ReO3-type calcium zirconium hexafluoride | HSE06 | theoretical least direct gap: 9.26 eV
K3NaRu2O8 (C2/c) | HSE06 | theoretical least direct gap: 2.47 eV
strontium titanium rhenium oxide (Sr$_3$Ti$_2$ReO$_9$) (P$\bar{3}$m1, no. 164) | r2SCAN+U | theoretical least direct gap: 0.69 eV
Cs2K2LiInSn3 (Cc) | HSE06 | theoretical least direct gap: 0.94 eV | theoretical band gap with spin-orbit coupling: 0.91 eV
NbO$_2$F (niobium dioxide fluoride) (R3, no. 146) | r2SCAN | theoretical least direct gap: 4.04 eV; vs lab value: NbO2F (alloy, Pm-3m): band gap 3.1 eV (diffuse reflectance)
Cs$_2$NaMoCl$_6$ double perovskite (Fm$\bar{3}$m, no. 225) | r2SCAN+U+rVV10 | theoretical least direct gap: 3.50 eV
Zr$_3$N$_4$ (trizirconium tetranitride) (Pnma, no. 62) | HSE06 | theoretical least direct gap: 1.98 eV; vs lab value: Zr3N4 (cubic (c-Zr3N4), I-43d): band gap 1.6 eV
Li2CoP4O12 (P-1) | HSE06 | theoretical least direct gap: 5.08 eV | density: 2.52 g/cm³ | energy above competing phases: -4 meV/atom
Be$_4$As$_2$S (P4$_2$/nmc, no. 137) | HSE06 | theoretical least direct gap: 1.23 eV
thallium silver sulfide (TlAgS$_2$) (P2/c, no. 13) | HSE06 | theoretical least direct gap: 1.84 eV | theoretical band gap with spin-orbit coupling: 1.38 eV; vs lab value: TlAgS2 (phase not stated): band gap 1.1 eV
K$_2$O (potassium monoxide) (P$\bar{6}$2m, no. 189) | HSE06 | theoretical least direct gap: 3.42 eV
Br$_2$O$_5$ (bromine pentoxide) (P2$_1$/c, no. 14) | HSE06 | theoretical least direct gap: 3.73 eV
BaLaTc$_2$O$_5$N (P4/mmm, no. 123) | HSE06 | theoretical least direct gap: 2.28 eV | density: 7.37 g/cm³
calcium iron oxide (Ca$_2$Fe$_6$O$_{11}$) (R$\bar{3}$m, no. 166) | HSE06 | theoretical least direct gap: 4.14 eV
gadolinium vanadium oxide (Gd$_2$VO$_5$) (Pna2$_1$, no. 33) | r2SCAN+U | theoretical least direct gap: 1.36 eV
iron molybdenum oxide (FeMo$_3$O$_6$) (Pc, no. 7) | r2SCANh | theoretical least direct gap: 0.61 eV | density: 6.64 g/cm³ | energy above competing phases: 46 meV/atom
HfSiF8 (P-4) | r2SCAN+rVV10 | theoretical least direct gap: 7.17 eV
copper iron rhodium oxide (CuFeRh$_2$O$_5$) (P$\bar{6}$m2, no. 187) | r2SCANh | theoretical least direct gap: 1.20 eV | density: 6.69 g/cm³
TlGeSe$_3$ (P1, no. 1) | r2SCAN | theoretical least direct gap: 1.61 eV
beryllium aluminum oxide (Be$_2$Al$_6$O$_{11}$) (P2$_1$, no. 4) | HSE06 | theoretical least direct gap: 7.09 eV
silver gallium iodide (Ag$_3$GaI$_4$) (Pmna, no. 53) | r2SCAN+rVV10 | theoretical least direct gap: 1.84 eV
Cs3Sb2Br9 (P-3m1) | HSE06 | theoretical least direct gap: 2.38 eV; vs lab value: optical gap 2.3 eV (powder)
CoSnO3 (R3c) | r2SCAN+U | theoretical least direct gap: 1.65 eV
chromium niobium oxide (CrNbO$_5$) (Pbcm, no. 57) | r2SCAN+U+rVV10 | theoretical least direct gap: 1.90 eV